DFT results

crystal & space group & functional & result & measured \\
\hline
MgMnPa$_{2}$O$_{8}$ & C2 & HSE06 & calculated least direct gap 3.13 eV; calculated band gap with spin-orbit coupling 3.02 eV & - \\
Cu$_{3}$Ti$_{2}$Ta$_{2}$O$_{12}$ & C2/m & r²SCAN+U & calculated least direct gap 2.03 eV; calculated band gap with spin-orbit coupling 1.88 eV & - \\
NaMn$_{2}$H$_{2}$Si$_{3}$BO$_{11}$ & P$\bar{1}$ & HSE06 & calculated least direct gap 4.54 eV & - \\
Nb$_{2}$Ru$_{3}$Si$_{2}$ & R3m & HSE06 & calculated least direct gap 1.21 eV; calculated band gap with spin-orbit coupling 0.65 eV & - \\
Tl2MnSiS4 & C2/c & HSE06 & calculated least direct gap 2.96 eV; calculated band gap with spin-orbit coupling 2.65 eV & - \\
AgBi$_{3}$Te$_{5}$ & C2/m & HSE06 & calculated least direct gap 0.66 eV; calculated band gap with spin-orbit coupling 0.00 eV & - \\
In2SbAs & P-4m2 & HSE06 & calculated least direct gap 0.14 eV; calculated band gap with spin-orbit coupling 0.00 eV & InAs0.50Sb0.50 (alloy, zinc blende, F-43m): band gap = 0.11 eV (film, 5 K, magneto-infrared transmission) \\
MgFeV(P2O7)2 & P1 & HSE06 & calculated least direct gap 2.35 eV & - \\